Calculated properties

With LAK, we obtain for U2Hf (space group P6/mmm) a ΔE_f of 0.09 eV per atom. With hybrid DFT (HSE06), we obtain for carbon disulfide (space group P4_2/mnm) a calculated minimum direct energy gap of 3.777 eV. With DFT-PBEsol, we obtain for LiAg4Zn4 (space group I4/mmm) a bulk modulus of 97 GPa. Calculations on ScTa2Ga4 (space group I4/mmm) (biaxial ε_∥ = +0.75%, (001) plane) with mBEEF yield a calculated band gap of 0.00 eV. Calculations on NbPt4Se10 (space group C2/m) with r2SCAN+rVV10 yield a ρ of 8.281 g/cm³, a mean distance to the closest neighbouring atom of 2.525 Å, a cell parameter along the b axis of 3.686 Å, a c of 13.92 Å, a β (conventional cell) of 94.89 deg and an average Nb-site bond length (6 nearest neighbors) of 2.604 Å. Calculations on GaAlPAs (space group Pmm2) with WC yield a ΔE_f of -0.43 eV per atom. Calculations on zinc-blende BeSe (space group F-43m) (-3% biaxial strain in the (111) plane, other dimensions held) with TASK yield a direction-averaged hole mass m_h (harmonic mean) of 0.365 m_e. Calculations on Heusler TiCo2Al with DFT (LDA) (remark: doubtful: it includes the strain energy of another functional's geometry) yield a ΔE_f of -0.67 eV per atom. Experimentally, TiCo2Al (Fm-3m) has a formation enthalpy of -220 kJ/mol (powder, 298 K, high-temperature direct synthesis calorimetry). Calculations on BeHgGe2As4 (space group P1) with DFT (r2SCAN) yield a ΔE_f of -0.07 eV per atom. Calculations on Zr2PtIr3Si4 (space group P-4m2) (using the Zr2PtNi3Si4 cell parameters) with AM05 yield an average DOS within approximately ±0.2 eV of the Fermi level of 0.345 states/eV per atom. Calculations on W2AlC (space group P63/mmc) with optB86b-vdW (remark: doubtful: it includes the strain energy of another functional's geometry) yield a ΔE_f of -0.01 eV per atom. With DFT-PBEsol, we obtain for SnSi5N8 (space group F-43m) a low-frequency dielectric constant of 13.6.